First-principles data

Q: What does GGA-PBE give for CsTlCl3 (Fm-3m) (-2% uniaxial strain along [111])?
A: The conduction-band effective mass is 0.32 mₑ.

Task: estimate the GGA-PBE result for PbCdSSe (P3m1, No. 156) (ε_[11-20] = -1%, uniaxial) (remark: doubtful).
Answer: conduction-band effective mass 0.27 mₑ

Experimentally, unstrained SiC (alpha, wurtzite, P63mc) has an electron mass of 0.6 m_e (300 K).
Task: estimate the r2SCAN meta-GGA result for 33R-SiC (R3m) (+1.6% uniaxial strain along [0001], other dimensions held).
Answer: conduction-band effective mass 0.48 mₑ

Task: estimate the PBE+D3(BJ) result for ordered MoS1.25Se0.75 (Cm, No. 8) (under biaxial strain of -2.4% in the (100) plane) (remark: doubtful).
Answer: conduction-band effective mass 0.46 mₑ

Q: What does PBE+D3(BJ) give for AgNa7O4 (R-3m)?
A: The conduction-band effective mass is 0.45 mₑ.

Q: What does mBJ give for GaB2N2P (Amm2, No. 38) (at the lattice parameters of AlB2N2P)?
A: The conduction-band effective mass is 0.49 mₑ.

Task: estimate the GGA-PBEsol result for NaCdHBr2 (Pmmm, No. 47).
Answer: conduction-band effective mass 0.37 mₑ

Q: What does GGA-PBEsol give for Ba2CdHgS4 (Pmn21, No. 31)?
A: The conduction-band effective mass is 0.27 mₑ.

Task: estimate the revPBE result for Sr2OI2 (Cmmm, No. 65).
Answer: conduction-band effective mass 0.67 mₑ

Q: What does GGA-PBEsol give for Ga4Al2P3As3 (P3m1, No. 156) (ε_[11-20] = +0.5%, uniaxial)?
A: The conduction-band effective mass is 0.12 mₑ.

Task: estimate the r2SCAN+rVV10 result for Ga4TeSeS2 (P3m1, No. 156).
Answer: conduction-band effective mass 0.16 mₑ

Q: What does LAK give for AlB3N2P2 (R3m, No. 160) (remark: doubtful)?
A: The conduction-band effective mass is 0.34 mₑ.

Q: What does r2SCAN meta-GGA give for Lu4Ti3O12 (R-3) (at 16 GPa)?
A: The conduction-band effective mass is 1.37 mₑ.

When ZnS (F-43m) is measured, the electron mass is 0.2 m_e (infrared cyclotron resonance in pulsed fields).
Q: What does GGA-PBE give for 15R-ZnS?
A: The conduction-band effective mass is 0.16 mₑ.

Q: What does DFT-LDA give for cubic ZrOS (remark: doubtful: the k-points may have missed a band edge, or a crossing of bands)?
A: The conduction-band effective mass is 0.88 mₑ.

Task: estimate the r2SCAN meta-GGA result for ordered CdSe0.25Te0.75 (P3m1, No. 156).
Answer: conduction-band effective mass 0.10 mₑ

Q: What does GGA-PBE give for Ca2In2O5 (Ima2, No. 46)?
A: The conduction-band effective mass is 0.33 mₑ.

Task: estimate the GGA-PBEsol result for Ge3HfO8 (Immm).
Answer: conduction-band effective mass 0.27 mₑ

Task: estimate the PBE+D3(BJ) result for InGa3Se3S (P3m1) (+0.5% uniaxial strain along [0001]).
Answer: conduction-band effective mass 0.12 mₑ

Task: estimate the PBE+D3(BJ) result for MgCd3S2Se2 (Amm2, No. 38).
Answer: conduction-band effective mass 0.13 mₑ

Q: What does WC give for NaPbI3 (Pm-3m, No. 221)?
A: The conduction-band effective mass is 0.16 mₑ.

Q: What does DFT-LDA give for MnPSe3 (R-3, No. 148) (+4.5% [11-20]/[1-100] shear strain)?
A: The conduction-band effective mass is 1.43 mₑ.

Q: What does SCAN give for CdSc2S4 (Fd-3m)?
A: The conduction-band effective mass is 0.29 mₑ.

Task: estimate the GGA-PBEsol result for InGaO3 (Cm, No. 8) (ε_[001] = -1.6%, uniaxial).
Answer: conduction-band effective mass 0.18 mₑ